Computed values

crystal, space group, case, lab value, method, remark, result
BN, P-6m2, -3% uniaxial strain along [1-100], "unstrained BN (hBN, P63/mmc): exciton binding energy 149 meV (single crystal, optical absorption and cathodoluminescence); unstrained BN (zincblende, F-43m): refractive index 2.117 (nominally at 540-590 nm)", HSE06+BSE, -, exciton binding energy (lowest direct state) 0.672 eV; lowest optically allowed excitonic transition energy 5.166 eV; refractive index at 589 nm including excitonic effects 2.172
TiIr, Cmmm, -, -, r2SCAN, -, density of states within about 0.4 eV of the Fermi energy 0.660 states/eV per atom; unscreened plasma energy averaged over polarisation directions 4.293 eV; direction-averaged ρλ 11.57 10⁻¹⁶ Ω m²
WAuSe4, P2/m, with the lattice vectors of CrAuSe4, -, r2SCAN+rVV10, -, density of states within about 0.4 eV of the Fermi energy 0.422 states/eV per atom
MoCuNi2, I-4m2, -, -, HSE06, -, ΔHf 0.3 eV atom⁻¹
In3AlSbAs3, Pmm2, at 2 GPa, -, CAM-B3LYP, -, theoretical Eg 2.9 eV
ZnGa2S2Te2, C2, -, -, AK13, -, CBM effective mass 0.36 m0
Na4HgP2, R-3m, -, -, MS2, -, theoretical lowest direct bandgap 1.493 eV
HfZrS4, P2/m, -2% [010] uniaxial strain, -, HSE06+D3, -, lattice parameter a 6.325 angstrom; b lattice parameter 3.567 angstrom; c-axis length 12.36 angstrom; volumetric mass density 4.806 g/cc; avg. NN distance rNN 2.530 angstrom; smallest first-neighbour distance of zirconium 2.541 angstrom
CrLi8, I4/mmm, with the lattice vectors of CrAu8, -, r2SCAN, -, frequency of the lowest Γ-point optical mode (negative values denote imaginary frequencies) 145.7 cm⁻¹
LiLaYC3O9F, P3m1, -, -, HSE06, -, theoretical Eg 5.9 eV
La4TeSe3Cl4, Fmm2, -, -, r2SCAN+D3(BJ), doubtful, harmonic average of the effective mass of holes over crystal directions 0.595 m0
KRbZnSe2, Ima2, -, -, N12, -, Hill-averaged shear modulus GH 9.81 GPa; E_VRH 25.33 GPa; Γ-point frequency of the computational cell's topmost phonon branch 214.4 cm⁻¹; Poisson's ratio (Hill) 0.291; vL (polycrystal) 2.977 km s⁻¹; aggregate shear-wave velocity VS 1.615 km s⁻¹
Cu2ZnGeTe2S2, Fmm2, -, -, SevenNet-0 (machine-learned potential), -, volume per atom 23 Å3/atom
TiNb2B4, Immm, -, -, PBEsol, -, volume per atom 10 Å3/atom
AuAgZnIn, F-43m, -, -, r2SCAN+SOC, -, density of states within about 0.2 eV of the Fermi energy 0.192 states/eV per atom; average electron speed at the Fermi level 14.71 10⁵ m/s
Rb2ScGaBr6, R-3, -, -, HSE06, doubtful, CBM effective mass 0.88 m0
TiTaRuAl3, Amm2, -, -, PBEsol, -, vL (polycrystal) 5.787 km s⁻¹; aggregate shear-wave velocity VS 2.996 km s⁻¹; θD from elastic constants 403.5 K
NaCuHgSnS4, I-4, -, -, PBE0, -, theoretical Eg 2.0 eV
SrCaCdAsSb, Cmc21, +1% [100] uniaxial strain, -, MACE-MPA-0 (machine-learned potential), without LO-TO splitting, highest-frequency Γ mode without LO–TO splitting 200 cm⁻¹
MoRh2, Immm, -, -, r2SCAN, -, density of states within about 0.2 eV of the Fermi energy 1.026 states/eV per atom; average electron speed at the Fermi level 4.023 10⁵ m/s; unscreened plasma energy averaged over polarisation directions 6.581 eV; direction-averaged ρλ 6.156 10⁻¹⁶ Ω m²
SrTe, P63/mmc, at 6 GPa, -, HSE06, -, frequency of the lowest Γ-point optical mode (negative values denote imaginary frequencies) 97.25 cm⁻¹
La2Pd4Pt3AuAg2, Pm, -, -, r2SCAN, -, volume per atom 19 Å3/atom
InGa5P5Sb, P3m1, under biaxial strain of -1.2% in the (0001) plane, -, GFN1-xTB (tight binding), -, "strain energy Es 3.178 meV/atom; average in-plane normal stress (+ tensile, − compressive) -1.828 GPa"
Cd2OSe, P3m1, at 1 GPa, -, PBEsol, -, volume per atom 21 Å3/atom
full-Heusler FeCo2Ga, -, -, "formation enthalpy -103.2 kJ/mol (powder, 298 K, high-temperature direct synthesis calorimetry)", TPSS, -, ΔHf -0.3 eV atom⁻¹
HfAuLi2, F-43m, -, -, SevenNet-l3i5 (machine-learned potential), -, vL (polycrystal) 3.262 km s⁻¹; aggregate shear-wave velocity VS 1.236 km s⁻¹; θD from elastic constants 162.5 K
Be2Mg2Se3Te, R3m, +2% [1-100] uniaxial strain, -, MACE-MPA-0 (machine-learned potential), -, strain energy Es 1.587 meV/atom; uniaxial stress σ (positive in tension) 1.078 GPa
NaK2AgO2, I4/mmm, -, -, HSE06, -, CBM effective mass 0.85 m0
ZrAuMg4, P6/mmm, -, -, r2SCAN+SOC, -, volume per atom 20 Å3/atom
ZnSc2SnN4, I-4, -, -, MACE-MPA-0+D3(BJ) (machine-learned potential), -, volume per atom 14 Å3/atom
BaLa2ZnS5, I4/mcm, -, "a = 7.982, c = 13.671 Å (tetragonal)", r2SCAN, -, lattice parameter a 8.008 angstrom; c-axis length 13.68 angstrom; volumetric mass density 4.853 g/cc; avg. NN distance rNN 2.616 angstrom
Sr2Cd2SiGe, P4mm, with the lattice vectors of Sr2Mg2SiGe, -, HSE06, -, frequency of the lowest Γ-point optical mode (negative values denote imaginary frequencies) 76.84 cm⁻¹